First-principles data

hexagonal BN, -2.4% equibiaxial strain in (0001) by rev-vdW-DF2 → lattice constant a 2.450 Å, lattice constant c 6.519 Å, density 2.433 g/cm³, mean distance to the nearest neighbour 1.414 Å, shortest distance from B to its first shell of neighbours 1.414 Å, longest distance from B to its first shell of neighbours 1.414 Å; vs experiment: unstrained BN (h-BN, P63/mmc): density 2.28 g/cm³ (298 K); unstrained BN (hexagonal (h-BN), P63/mmc): a = 2.504, c = 6.661 Å
Nb (space group Im-3m) by PBEsol → elastic constant C44 18.27 GPa, Poisson's ratio (Hill average) 0.422, longitudinal speed of sound in a polycrystal 5.044 km/s, transverse speed of sound in a polycrystal 1.855 km/s, elastic Debye temperature 241.8 K; vs experiment: C44 28.2 GPa (bcc, single crystal, 298 K), Poisson's ratio 0.38 (bcc, 293 K), longitudinal speed of sound 4.92 km/s (polycrystal, 293 K), transverse speed of sound 2090 m/s, Debye temperature 275 K (compiled low-temperature limit)
K3NiCrO4 (space group Cmcm) by r²SCAN → magnetic moment 0.3 μB per atom
Nb$_{3}$SbSnZr$_{3}$ (space group R3), under +1.12% shear between [1-100] and [0001] by PET-OMat-S (machine-learned potential) → energy relative to the unstrained cell 0.312 meV/atom, shear stress 0.447 GPa
BInNP (space group P3m1) by PET-MAD-S 1.6+D3(BJ) (machine-learned potential) (remark: without LO-TO splitting) → highest zone-center phonon 898 cm⁻¹
Ni$_{5}$Pt (space group C2/m) by MACE-MPA-0 (machine-learned potential) → shear modulus (Hill average) 90.77 GPa, Young's modulus (Hill average) 239.1 GPa
2H-CuO$_{2}$Y by r²SCAN+rVV10 (remark: doubtful) → hole mass (harmonic mean over directions) 3.663 m_e
AlGa$_{4}$InN$_{6}$ (space group Cm), +2% equibiaxial strain in (010) by PBE → hole mass (harmonic mean over directions) 0.373 m_e, energy relative to the unstrained cell 9.902 meV/atom, mean in-plane stress, positive in tension 6.623 GPa
BaCaHf$_{2}$O$_{6}$ (space group P4/mmm) by PBE → volume 14 Å³ per atom
cubic CsPbBr3 (space group Pm-3m) by PBEsol → volume 41 Å³ per atom; vs experiment: volume 40.45 Å³/atom (diffraction)
geikielite (MgTiO3) (space group R-3) by PBE (remark: doubtful) → electron effective mass 3.60 electron masses
Fe$_{2}$Ni$_{2}$Pd$_{3}$Pt (space group Pmm2), -0.8% equibiaxial strain in (001) by SevenNet-l3i5 (machine-learned potential) → energy relative to the unstrained cell 1.277 meV/atom, mean in-plane stress, positive in tension -1.937 GPa
AuBiK$_{5}$P (space group P6$_{3}$mc) by PET-MAD-S 1.6+D3(BJ) (machine-learned potential) (remark: without LO-TO splitting) → highest zone-center phonon 338 cm⁻¹
chalcopyrite AgInS2 (space group I-42d), -1% biaxial strain in the (110) plane by HSE06@PBE → theoretical band gap 1.4 eV; vs experiment: unstrained AgInS2 (chalcopyrite, I-42d): band gap 1.9 eV
Cd$_{3}$O$_{10}$Se$_{3}$ (space group P2$_{1}$), -4.5% equibiaxial strain in (010) by PBEsol → mean in-plane stress, positive in tension -4.659 GPa
BrNNi$_{2}$ (space group P3m1) by PET-OMat-S (machine-learned potential) (remark: without LO-TO splitting) → highest zone-center phonon 678 cm⁻¹
N$_{2}$SnZn (space group P3m1) by HSEsol → theoretical band gap 0.0 eV
O$_{2}$Ti (space group Fd-3m), +0.75% equibiaxial strain in (001) by GFN1-xTB (tight binding) → energy relative to the unstrained cell 0.421 meV/atom, mean in-plane stress, positive in tension 0.426 GPa
Hf$_{4}$N$_{5}$Zr (space group R-3m) by PW91 → density of states within about 0.2 eV of the Fermi level 0.328 states/eV per atom
anti-CdCl2-type Cs$_{2}$O by LDA → theoretical band gap 0.8 eV; vs experiment: band gap 1.65 eV (powder, 4.2 K, optical absorption)
Hf2ZrTiS2Se6 (space group Cm), +1.5% biaxial strain in the (100) plane, other dimensions held by r²SCAN+D3(BJ) → mean distance to the nearest neighbour 2.594 Å, shortest distance from Hf to its first shell of neighbours 2.546 Å, longest distance from Hf to its first shell of neighbours 2.673 Å
AsCaIn (space group P6$_{3}$/mmc) by PBEsol → bulk modulus 44 GPa
La$_{6}$MgZn (space group P4/mmm) by PET-OMAD-S (machine-learned potential) → bulk modulus 34 GPa
HfZrC2 (space group R-3m), +1.6% biaxial strain in the (11-20) plane by PBEsol → density of states within about 0.2 eV of the Fermi level 0.152 states/eV per atom, mean Fermi velocity 5.888 10⁵ m/s, energy relative to the unstrained cell 10.37 meV/atom, mean in-plane stress, positive in tension 8.207 GPa